{"compound": "LiMgAuSn", "space_group": "F-43m", "method": "r²SCAN", "N(E) within ~0.2 eV of EF [states/eV per atom]": 0.147}
{"compound": "NiAl", "space_group": "P213", "method": "r²SCAN+SOC", "N(E) within ~0.2 eV of EF [states/eV per atom]": 0.270}
{"compound": "ordered NiSi0.25Ge0.75", "space_group": "No. 6", "system": "(100) in-plane biaxial strain of +3%", "method": "GGA-PBE", "N(E) within ~0.2 eV of EF [states/eV per atom]": 0.346, "mean biaxial stress (tension positive) [GPa]": 4.059}
{"compound": "Ni4GeSi3", "space_group": "R3", "method": "GGA-PBEsol", "N(E) within ~0.2 eV of EF [states/eV per atom]": 0.338}
{"compound": "Zr4AgCu", "space_group": "No. 12", "method": "LDA (VWN)", "N(E) within ~0.2 eV of EF [states/eV per atom]": 0.697}
{"compound": "hcp Ag", "method": "LDA", "N(E) within ~0.2 eV of EF [states/eV per atom]": 0.286, "average electron speed at the Fermi level [10⁵ m/s]": 12.88}
{"compound": "ZrSnSe4", "space_group": "No. 10", "system": "with the lattice vectors of TiSnSe4", "method": "GGA-PBEsol", "N(E) within ~0.2 eV of EF [states/eV per atom]": 0.248}
{"compound": "Pt", "space_group": "Fm-3m", "observed": "shear modulus 64.2 GPa, Young's modulus 169 GPa (resonance), C44 76.5 GPa (single crystal, 300 K), transverse speed of sound 1700 m/s (298 K, approximate typical value)", "method": "GGA-PBEsol", "N(E) within ~0.2 eV of EF [states/eV per atom]": 1.780, "average electron speed at the Fermi level [10⁵ m/s]": 4.393, "shear modulus (VRH average) [GPa]": 66.73, "aggregate Young's modulus Y (VRH) [GPa]": 186.0, "elastic stiffness c44 [GPa]": 78.54, "polycrystalline transverse sound velocity [km/s]": 1.756}
{"compound": "Cu3AuCl4", "space_group": "No. 139", "method": "PBE+D3(BJ)", "remark": "doubtful", "N(E) within ~0.2 eV of EF [states/eV per atom]": 0.203}
{"compound": "GaAlNAs", "space_group": "P3m1", "system": "+0.75% uniaxial strain along [0001]", "method": "GGA-PBE", "N(E) within ~0.2 eV of EF [states/eV per atom]": 0.108, "E(ε) − E(0) [meV/atom]": 0.519, "stress along the uniaxial loading direction (positive for tension) [GPa]": 1.275}
{"compound": "fluorite-type TiH2", "method": "GGA-PBEsol", "N(E) within ~0.2 eV of EF [states/eV per atom]": 0.563, "average electron speed at the Fermi level [10⁵ m/s]": 1.947}
{"compound": "TiBiFe2O6", "space_group": "No. 146", "system": "(0001) in-plane biaxial strain of +1.5%", "method": "GGA-PBEsol", "N(E) within ~0.2 eV of EF [states/eV per atom]": 0.774, "largest on-site spin moment [Bohr magnetons]": 3.549, "E(ε) − E(0) [meV/atom]": 3.768, "mean biaxial stress (tension positive) [GPa]": 3.752}
{"compound": "Ca2TiVO6", "space_group": "No. 123", "system": "with the lattice vectors of Sr2TiVO6", "method": "LDA+U", "N(E) within ~0.2 eV of EF [states/eV per atom]": 0.170, "spin polarization near the Fermi level [%]": 100, "largest on-site spin moment [Bohr magnetons]": 1.045}
{"compound": "Ta3Mo5", "space_group": "No. 47", "system": "(010) in-plane biaxial strain of +1.5%", "method": "r²SCAN", "N(E) within ~0.2 eV of EF [states/eV per atom]": 0.557, "E(ε) − E(0) [meV/atom]": 7.799, "mean biaxial stress (tension positive) [GPa]": 5.171}
{"compound": "Hf2Zr2NbN5", "space_group": "No. 139", "system": "under 10 GPa", "method": "GGA-PBEsol", "N(E) within ~0.2 eV of EF [states/eV per atom]": 0.294}
{"compound": "ZrAu2", "space_group": "I4/mmm", "method": "r²SCAN", "N(E) within ~0.2 eV of EF [states/eV per atom]": 0.547, "average electron speed at the Fermi level [10⁵ m/s]": 2.581}